DFT results

[DFT-LDA] In2GaAlAs4 (Pmm2): theoretical band gap = 0.00 eV
[HSE06 hybrid DFT] PbSnO3 (P4mm, No. 99): theoretical band gap = 1.92 eV; vs experiment: PbSnO3 (Fd-3m): band gap 2.8 eV (powder, UV-vis diffuse reflectance)
[PBE+U] PbCaVO4 (I4mm): theoretical band gap = 0.00 eV
[GW (G0W0 from PBE)] half-Heusler ScNiSb (F-43m, No. 216): theoretical band gap = 0.76 eV; vs experiment: band gap 0.38 eV (Arrhenius fit of resistivity)
[GGA-PBEsol] Ni2Cu3Al3 (C2/m, No. 12), lattice fixed to that of Ag2Cu3Al3: theoretical band gap = 0.00 eV
[HSE06 hybrid DFT] Ge2BiSb3Te8 (Pm, No. 6): theoretical band gap = 0.00 eV
[GGA-PBE] GdCuSn (P63mc, No. 186), under uniaxial strain of -1% in the [1-100] direction: theoretical band gap = 0.00 eV
[GGA-PBE] SiC (P-3m1, No. 164): theoretical band gap = 0.00 eV; vs experiment: SiC (2H, P63mc): band gap 3.3 eV (298 K, indirect, approximate)